Calculated properties

monoclinic LuCr₃Se₆ in C2/m by r2SCAN+rVV10 => computed band gap Eg 1.3 eV
triclinic NaLiP₂O₆ in P1 by hybrid DFT (HSE06) => computed min. direct gap 7.31 eV, density ρ 2.17 g/cc, energy above the convex hull of competing phases 26 meV atom⁻¹
MoClF2 in Imma by r2SCAN with spin-orbit coupling => spin canting angle 1.69 °, net canted moment per magnetic ion 0.080 μB
CaEu4Cl4F6 in I4/mmm by DFT (r2SCAN) (remark: the magnetic order is undecided) => magnetization M 1.9 μB/atom
cubic Sc₂CdGa in Fm3̄m by DFT (r2SCAN) => density ρ 5.60 g/cc, cohesive energy per atom 3.47 eV atom⁻¹, DOS at the Fermi level 0.714 per eV per atom
tetragonal LaIrBeH in P4/nmm by DFT (r2SCAN) => computed band gap Eg 0.0 eV
delafossite CuTaN₂ in R3̄m, NM calculation by DFT (r2SCAN) => volume per atom 12 Å3/atom [measured: CuTaN2 (R-3m): volume = 12.38 Å³/atom (293 K, diffraction)]
YAlH6 in R-3m by r2SCAN+rVV10 => computed min. direct gap 3.17 eV